crystal	symmetry	case	method	remark	result	expt.
As2 In5 P2 Sb1	#44	-	PET-MAD-S 1.6 (machine-learned potential)	-	θD from the mean sound velocity 239.3 K	-
inverse spinel Co2SnO4	Imma	-	PBE	not the ground state	average volume per atom 11.9 Å³/atom	-
TaWC2	P4/mmm	-	PET-OMAD-S (machine-learned potential)	without LO-TO splitting	maximum zone-center phonon frequency (no LO-TO splitting) 614 cm⁻¹	-
Cu2 Ru1	#225	-	PET-OMat-S (machine-learned potential)	-	average volume per atom 15.6 Å³/atom	-
bcc niobium	-	at a pressure of 4 GPa	WC	-	N(E) within ~0.2 eV of EF 1.446 states/eV per atom; average Fermi velocity 5.850 10⁵ m/s	-
cubic lithium antimonide	-	ε_biax = -2.4% in the (111) plane	PBEsol	-	average volume per atom 16.4 Å³/atom	unstrained Li3Sb (Fm-3m): volume 17.64 Å³/atom (diffraction)
Sb1 Sc3 Se3 Te3	#6	-	HSE03	-	calculated VBM–CBM gap 1.20 eV	-
TaVCo6	P-6m2	-	MS2	-	N(E) within ~0.2 eV of EF 0.701 states/eV per atom	-